crystal & symmetry & case & experimental value & functional & remark & calculated E$_{gap}$ [eV] \\
\hline
Sb2RuCoO6 & P4mm & at 1 GPa & - & DFT-LDA & doubtful: it relaxed to a cell whose proportions differ from the given one's by over 8% & 0.00 \\
Si3C & P3m1 & at 1.5 GPa & - & GFN1-xTB (tight binding) & - & 0.00 \\
MgZn4O5 & I-4m2 & -0.75% uniaxial strain along [001] & Zn0.8Mg0.2O (alloy, wurtzite, P63mc): optical gap 3.75 eV (film, 300 K, nominal composition, Mg fraction 0.1725 by EDX, Tauc plot of absorption) & GGA-PBEsol & - & 1.04 \\
AlGaPSb & R3m & - & - & PBE+D2 & - & 0.41 \\
LiCo2S2O2 & Cm & +2.4% biaxial strain in the (001) plane, other dimensions held & - & GGA-PBEsol & - & 0.00 \\
ordered Ge$_{0.7}$Si$_{0.3}$ & R3m & uniaxially strained by -3% along [11-20], zero transverse strain & - & GGA-PBE & doubtful: the gap is so narrow that the bands may be crossed or inverted & 0.10 \\
Ga2TeSe & P-6m2 & -1.6% uniaxial strain along [1-100] & GaTe0.5Se0.5 (alloy, monoclinic, C2/m): band gap 1.8 eV (nanostructure, photoluminescence) & HSE06@PBE & - & 0.89 \\
WO$_{2}$Cl$_{2}$ (tungsten dichloride dioxide) & Pmc2$_{1}$ & uniaxially strained by -3% along [100], zero transverse strain & unstrained WO2Cl2 (Cc): band gap 2.8 eV (UV-vis diffuse reflectance) & PBE0@PBE & - & 3.94 \\
CaCl$_{2}$ (calcium chloride) & P4$_{2}$/mnm & pressurized to 3 GPa & CaCl2 (Pnnm) at ambient pressure: band gap 10.5 eV (single crystal, XPS and quantum yield) & SCAN & - & 5.92 \\
W3S4Se2 & - & sheet, +3% uniaxial strain along a shortest lattice vector & - & GGA-PBEsol & - & 1.69 \\
ordered ZnS$_{0.5}$Se$_{0.5}$ & R3m & - & - & PBE0@PBE & - & 3.31 \\
bridgmanite (magnesium metasilicate) & - & - & MgSiO3 (enstatite, Pbca): band gap 8.8 eV (300 K, normal-incidence specular reflectance) & HSE06@PBE & - & 7.83 \\
MoSe$_{2}$ (molybdenum diselenide) & - & two-dimensional structure, keeping the MoS$_{2}$ lattice & - & GGA-PBE & - & 1.37 \\
ordered Zr$_{0.125}$Ti$_{0.875}$N & P2/m & - & - & GGA-PBEsol & - & 0.00 \\
WS2 & P63/mmc & +1% uniaxial strain along [11-20] & unstrained WS2 (2H, P63/mmc): band gap 1.3 eV (indirect) & PBE0 & - & 2.13 \\
Gd$_{2}$SiWO$_{8}$ & I-4 & pressurized to 4 GPa & - & GGA-PBEsol & - & 2.83 \\
TaNaN$_{2}$ & R-3m & (0001) in-plane biaxial strain of +3% & - & r²SCAN & - & 1.75 \\
Nb$_{3}$Ti$_{2}$N$_{5}$ & C2/m & uniaxially strained by +2% along [100], zero transverse strain & - & r²SCAN & - & 0.00 \\
CuBiS2 & R3m & - & CuBiS2 (Pnma): band gap 1.65 eV & DFT-LDA & - & 0.00 \\
LaTaO4 & I-4m2 & +0.5% uniaxial strain along [110] & - & HSE06@PBE & - & 4.17 \\
Fe$_{2}$Sr$_{3}$O$_{5}$ & Immm & (001) in-plane biaxial strain of -0.5% & - & DFT-LDA & - & 0.00 \\
Mn3Ni6InGa2 & P-3m1 & - & - & GGA-PBE & - & 0.00 \\
Pd$_{2}$Si (palladium silicide) & P6$_{3}$/mmc & - & Pd2Si (P-62m): band gap 0 eV (a metal, no gap) & revPBE & - & 0.00 \\
orthorhombic PVO$_{4}$ & Cmcm & - & - & GGA-PBEsol & - & 0.00 \\
ScAl3O6 & R3 & - & - & GGA-PBE & - & 5.13 \\
HfO$_{2}$ (hafnium oxide) & P3$_{1}$21 & - & HfO2 (phase not stated): band gap 5.8 eV (approximate value) & GLLB-SC & - & 8.93 \\
Ge$_{2}$OF$_{2}$ & C2/m & (001) in-plane biaxial strain of -0.5% & - & HSE06@PBE & - & 4.04 \\
elpasolite InKCs$_{2}$F$_{6}$ & - & - & - & GLLB-SC & - & 9.87 \\
TiZrPbSnO$_{6}$ & Pmm2 & - & - & HSE03 & doubtful: the step to a band edge, which was taken from another method's bands, may not hold here & 2.46 \\
TiSi$_{2}$C$_{3}$ & P3m1 & (0001) in-plane biaxial strain of -4.5% & - & GGA-PBE & - & 0.75 \\
InScLa$_{2}$O$_{6}$ & P2$_{1}$/c & (001) in-plane biaxial strain of +1.2% & - & HSEsol & - & 5.78 \\
CdMgSSe & Pmm2 & +0.5% strain applied along the [010] axis & - & LAK & - & 2.56 \\